| compound | space group | system | functional | remark | result | experiment |
|---|---|---|---|---|---|---|
| RbCuAlN2 | P-4m2, #115 | (001) biaxial strain, ε∥ = +1%, ε⊥ = 0 | AM05 | - | magnetization M 0.07 μB per atom | - |
| Cs2TlBiBr6 | Fm-3m, #225 | under biaxial strain of -0.75% in the (001) plane | SevenNet-l3i5+D3(BJ) (machine-learned potential) | - | mean atomic volume 41.5 Å^3/atom | - |
| Pb8C7Ge | P3m1, #156 | under 2 GPa | rev-vdW-DF2 | - | volume change -2.538 % | - |
| GeMgSeTe | P4/mmm | - | DFT-PBEsol | - | mass density 5.402 g/cm3; mean nearest-neighbor separation 2.836 Å; cell parameter a 4.056 Å; lattice constant c 5.673 Å; mean distance d_avg of the 6 nearest atoms from the Ge site 2.857 Å | - |
| CdSnO2 | P4/nmm, #129 | under 1.5 GPa | DFT (r2SCAN) | - | volume change -2.701 % | - |
| BaCaSn2O6 | Fm-3m | - | SevenNet-0 (machine-learned potential) | - | isotropic shear modulus μ (Hill approximation) 81.23 GPa; VRH Young's modulus 204.1 GPa; elastic tensor component C11 259.1 GPa; elastic tensor component C12 79.82 GPa; elastic tensor component C44 76.07 GPa; Hill-averaged Poisson ratio 0.256 | - |
| MgBeO2 | P3m1, #156 | +1% strain applied along the [1-100] axis | DFT (LDA) | - | energy relative to the unstrained structure 0.436 meV/atom; uniaxial stress (tension positive) 1.502 GPa | - |
| SnSiO4 | P21/c | -1% uniaxial strain along [100] | TPSS | - | calculated Eg (direct) 2.206 eV | - |
| ordered In0.5Ga0.5N | P3m1, #156 | - | GW (G0W0 from PBEsol) | - | calculated bandgap energy 1.02 eV | In0.5Ga0.5N (alloy, wurtzite, P63mc): band gap = 1.75 eV (film, 295 K, optical absorption) |
| SiC | P63/mmc, #194 | - | WC | - | N(E) within ~0.2 eV of EF 0.119 states/eV per atom; total energy with respect to the Pm structure -88.07 meV/atom | - |
| Ba2AgSb | Fm-3m, #225 | under biaxial strain of +0.5% in the (110) plane | DFT-PBE | doubtful: the gap is so narrow that the bands may be inverted | electron effective mass m* 0.15 m₀ | - |
| Fe3Ni3Se8 | C2/m, #12 | - | DFT (LDA) | - | ΔHf -0.34 eV atom⁻¹ | - |
| FePt3 | P4/mmm, #123 | - | DFT-PBEsol | - | N(E) within ~0.4 eV of EF 0.937 states/eV per atom; maximum site-projected spin moment 3.192 μB | FePt3 (Cu3Au type, Pm-3m): ordered moment = 3.3 μB (for Fe, atomically ordered, neutron diffraction) |
| AlB3N4 | Imm2 | - | GFN1-xTB (tight binding) | doubtful: it relaxed to a cell whose proportions differ from the given one's by over 8% | mean atomic volume 11.5 Å^3/atom | - |
| In2Al4N5As | P3m1 | - | optB88-vdW | doubtful: it includes the strain energy of another functional's geometry | ΔHf -0.95 eV atom⁻¹ | - |
| ordered GaP0.5As0.5 | P-4m2, #115 | same cell size and shape as In2PAs | DFT-PBE | without LO-TO splitting | highest-frequency Γ mode without LO–TO splitting 238 cm^-1 | - |
| Hg5S3SeTe | Imm2, #44 | - | DFT (r2SCAN) | - | ΔHf -0.19 eV atom⁻¹ | - |
| Si2CN4 | Aea2, #41 | under biaxial strain of -2.4% in the (001) plane | DFT-PBEsol | - | energy relative to the unstrained structure 16.94 meV/atom; average in-plane stress (tensile positive) -7.036 GPa | - |
| ordered Sc0.25Al0.75N | P3m1, #156 | - | SevenNet-l3i5+D3(BJ) (machine-learned potential) | without LO-TO splitting | highest-frequency Γ mode without LO–TO splitting 821 cm^-1 | - |
| TlSe-type TlInS2 | - | [001]–[100] shear strain: +1.5% | PET-OMAD-S (machine-learned potential) | - | energy relative to the unstrained structure 0.176 meV/atom; tangential stress 0.149 GPa | - |
| MgZn2SeTe2 | Imm2, #44 | under biaxial strain of -2.4% in the (001) plane | DFT-PBEsol | - | maximum first-shell bond length around tellurium 2.746 Å; out-of-plane strain normal to (001) 2.875 % | - |
| GaAlN2 | Cm | - | CHGNet 0.3.0 (machine-learned potential) | - | mean atomic volume 11.1 Å^3/atom | - |
| bixbyite In2O3 | Ia-3, #206 | - | DFT-PBE | doubtful | directional harmonic mean hole mass ⟨1/mh*⟩⁻¹ 8.548 m₀ | - |
| PtGeSb2Te5 | P3m1 | -1.5% biaxial strain in the (0001) plane | rev-vdW-DF2 | - | cell parameter a 4.098 Å; lattice constant c 17.27 Å; mass density 7.599 g/cm3; mean nearest-neighbor separation 2.891 Å; shortest Pt nearest-neighbour distance 2.753 Å; maximum first-shell bond length around platinum 2.757 Å | - |
| GeSi2O6 | C2, #5 | uniaxial [001] strain of +2%, laterally clamped | DFT-PBE | - | energy relative to the unstrained structure 1.571 meV/atom; uniaxial stress (tension positive) 1.833 GPa | - |
| ordered In0.375Al0.625As | P3m1, #156 | - | DFT-PBEsol | - | mean atomic volume 24.8 Å^3/atom | - |
| Fe3CoPt3Ni5 | Pmm2 | - | EAM (force field) | - | mean atomic volume 11.7 Å^3/atom | - |
| hexagonal close-packed Pd | - | under 4.5 GPa | DFT (LDA) | - | N(E) within ~0.2 eV of EF 2.382 states/eV per atom; average electron speed at the Fermi level 2.283 10⁵ m/s | - |
| NaMg14Nb | P-6m2, #187 | - | DFT-PBEsol | - | mass density 2.141 g/cm3; mean nearest-neighbor separation 3.066 Å; cell parameter a 6.342 Å; lattice constant c 10.16 Å; mean distance d_avg of the 12 nearest atoms from the Nb site 3.092 Å | - |
| Li4BaMgSi2 | Pmm2, #25 | - | DFT (LDA) | - | mean atomic volume 19.9 Å^3/atom | - |
| dyscrasite (Ag3Sb) | Pmm2, #25 | +1% strain applied along the [001] axis | DFT (r2SCAN) | - | cell parameter a 3.262 Å; b-axis lattice constant 4.684 Å; lattice constant c 5.171 Å; mass density 9.360 g/cm3; mean nearest-neighbor separation 2.921 Å; shortest Ag nearest-neighbour distance 2.895 Å | Ag3Sb (Pmm2): a = 2.979, b = 4.813, c = 5.215 Å (diffraction, on the paper's own axes); unstrained Ag3Sb (dyscrasite, Pmm2): density = 9.72 g/cm³ (calculated from X-ray cell) |
| orthorhombic KNbO3 | - | relaxed from orthorhombic Amm2 | DFT-PBE | without LO-TO splitting | highest-frequency Γ mode without LO–TO splitting 605 cm^-1 | highest zone-centre phonon = 601 cm⁻¹ (orthorhombic perovskite, ceramic, Raman) |